## titania (space group #137)
PET-OMAD-S (machine-learned potential) results
average volume per atom: 9.6 Å3/atom
measured: TiO2 (P42/mnm): volume 10.40 Å³/atom (diffraction)

## rhombohedral potassium niobium oxide (space group #160), Hf(Nb), 1 in 7
PBEsol results
unit cell dimension a: 5.677 Å
c-axis length: 6.957 Å
mean dopant-site bond length (CN = 6): 2.073 Å
relative change in volume per atom: 0.959 %

## CoSbO4 (110) (space group #74), 4.2 Å film
PET-MAD-S 1.6 (machine-learned potential) results
surface formation energy: 1.18 J m⁻²

## GeS, As substituting for S in a sheet, 1 in 16
PBE results
work function φ: 4.68 eV

## ZrSnS3Se (space group #156), neutral Va(S) (site 2 of 3), 24-atom cell, from the pure elements
r2SCAN+D3(BJ) results
formation energy E_f: 2.07 eV

## ordered W0.75Mo0.25S2 (space group #187), neutral H(i), 48-atom cell
r2SCAN+D3(BJ)-ATM results
calculated widest band gap in the vicinity of the Fermi level: 0.592 eV
calculated energy gap between occupied and unoccupied states: 0.000 eV
measured: W0.75Mo0.25S2 (alloy, P63/mmc): band gap 2.27 eV (1 layer, 300 K, scanning tunnelling spectroscopy)

## VGeO4 (space group Cmmm)
PBEsol results
ΔHf: -2.08 eV/atom

## geikielite (MgTiO3) (space group R-3), (0001) surface, 4.6 Å film
r2SCAN results
surface formation energy: 1.25 J m⁻²

## Ti2Ni2GePt (space group #31)
PBEsol results
ΔHf: -0.58 eV/atom

## MoO3-II (space group P21/m), Ta substituting for Mo, 1 in 8
r2SCAN results
total spin magnetic moment of the cell: 1 Bohr magnetons
maximum local spin moment: 0.445 Bohr magnetons

## cobalt difluoride (space group #136), Fe(Co), under -1.6% of biaxial strain in the (001) plane, 1 in 8
r2SCAN results
total spin magnetic moment of the cell: 25 Bohr magnetons
maximum local spin moment: 3.409 Bohr magnetons

## Ga2Al2GeO8 (space group #12)
HSE06@PBE results
calculated widest band gap in the vicinity of the Fermi level: 4.604 eV
calculated energy gap between occupied and unoccupied states: 4.604 eV